Sn7Si3 [Imm2] / GGA-PBEsol / lattice constant a 3.811 Å / lattice constant b 5.689 Å / lattice constant c 22.09 Å / density 6.348 g/cm³ / mean distance to the nearest neighbour 2.757 Å / shortest distance from Sn to its first shell of neighbours 2.718 Å
Ti2BiNaO6 [R3], +0.8% uniaxial deformation along [0001] / r²SCAN / lattice constant a 5.456 Å / lattice constant c 13.75 Å / density 5.953 g/cm³ / mean distance to the nearest neighbour 1.963 Å / shortest distance from Na to its first shell of neighbours 2.449 Å / longest distance from Na to its first shell of neighbours 2.497 Å [measured: unstrained Na0.5Bi0.5TiO3 (alloy, rhombohedral perovskite, R3c): density = 6.01 g/cm³ (ceramic, X-ray density, powder XRD Rietveld)]
InSb / GGA-PBE / lattice constant a 6.634 Å / density 5.381 g/cm³ / mean distance to the nearest neighbour 2.873 Å [measured: a = 6.479 Å (298 K), density = 5770 kg/m³ (cubic -43m)]
sinoite (Si2N2O), 4 GPa / GGA-PBEsol / lattice constant a 8.840 Å / lattice constant b 5.442 Å / lattice constant c 4.816 Å / density 2.872 g/cm³ / mean distance to the nearest neighbour 1.664 Å / shortest distance from O to its first shell of neighbours 1.628 Å [measured: Si2N2O (Cmc21): a = 8.891, b = 5.478, c = 4.83 Å (diffraction, on the paper's own axes); Si2N2O (orthorhombic, Cmc21) at ambient pressure: density = 2.81 g/cm³ (theoretical (full) density)]
Co5Ni4Mn [P3m1], -1.5% uniaxial deformation along [1-100] / GGA-PBEsol / lattice constant a 2.427 Å / lattice constant c 19.91 Å / density 9.455 g/cm³ / mean distance to the nearest neighbour 2.415 Å / shortest distance from Co to its first shell of neighbours 2.368 Å / longest distance from Co to its first shell of neighbours 2.466 Å
InAuTe2 [P-6m2], 1 GPa / DFT-LDA / lattice constant a 4.591 Å / lattice constant c 20.96 Å / density 7.381 g/cm³ / mean distance to the nearest neighbour 2.743 Å / shortest distance from Au to its first shell of neighbours 2.651 Å / longest distance from Au to its first shell of neighbours 2.888 Å
Al5GaAs6 [Pmm2] / r²SCAN / lattice constant a 4.015 Å / lattice constant b 12.05 Å / lattice constant c 5.671 Å / density 3.960 g/cm³ / mean distance to the nearest neighbour 2.457 Å
VWC2 [Pmm2], (001)-plane biaxial strain: +2% / GGA-PBEsol / lattice constant a 2.815 Å / lattice constant b 2.911 Å / lattice constant c 4.864 Å / density 10.78 g/cm³ / mean distance to the nearest neighbour 2.156 Å / shortest distance from C to its first shell of neighbours 2.148 Å
Sn3SSe2 [P-3m1] / GGA-PBEsol / lattice constant a 4.154 Å / lattice constant c 10.16 Å / density 5.972 g/cm³ / mean distance to the nearest neighbour 2.923 Å / shortest distance from Se to its first shell of neighbours 2.963 Å / longest distance from Se to its first shell of neighbours 2.965 Å
PdCoFe2 [P-6m2] / GGA-PBE / lattice constant a 2.646 Å / lattice constant c 8.374 Å / density 9.059 g/cm³ / mean distance to the nearest neighbour 2.531 Å
cubic ZnS / GGA-PBEsol / lattice constant a 5.361 Å / density 4.201 g/cm³ / mean distance to the nearest neighbour 2.321 Å [measured: a = 5.41 Å (cubic, 300 K), density = 4.1 g/cm³ (β (cubic), theoretical density)]
Si2CGe [R3m], +1% uniaxial deformation along [0001] / GGA-PBE / lattice constant a 3.426 Å / lattice constant c 18.13 Å / density 3.806 g/cm³ / mean distance to the nearest neighbour 2.048 Å / shortest distance from Si to its first shell of neighbours 1.919 Å
WMoCuAl5 [P4/mmm], -1.5% biaxial strain in the (110) plane / GGA-PBE / lattice constant a 3.759 Å / lattice constant c 8.167 Å / density 6.883 g/cm³ / mean distance to the nearest neighbour 2.632 Å / shortest distance from W to its first shell of neighbours 2.632 Å / longest distance from W to its first shell of neighbours 2.711 Å
Ga3AlLi4O8 [P1], (001)-plane biaxial strain: +1.2% / r²SCAN / lattice constant a 5.039 Å / lattice constant b 5.433 Å / lattice constant c 6.273 Å / density 3.789 g/cm³ / mean distance to the nearest neighbour 1.857 Å / shortest distance from Al to its first shell of neighbours 1.772 Å
Ni3Pd [Fm-3m], 12 GPa / GGA-PBEsol / lattice constant a 5.619 Å / density 10.58 g/cm³ / mean distance to the nearest neighbour 2.433 Å / shortest distance from Ni to its first shell of neighbours 2.433 Å / longest distance from Ni to its first shell of neighbours 2.433 Å / change in volume -5.093 %
NbTaNa2O6 [Fm-3m], 2.5 GPa / DFT-LDA / lattice constant a 7.811 Å / density 5.795 g/cm³ / mean distance to the nearest neighbour 2.113 Å / mean distance from the Na site to its 12 nearest neighbours 2.762 Å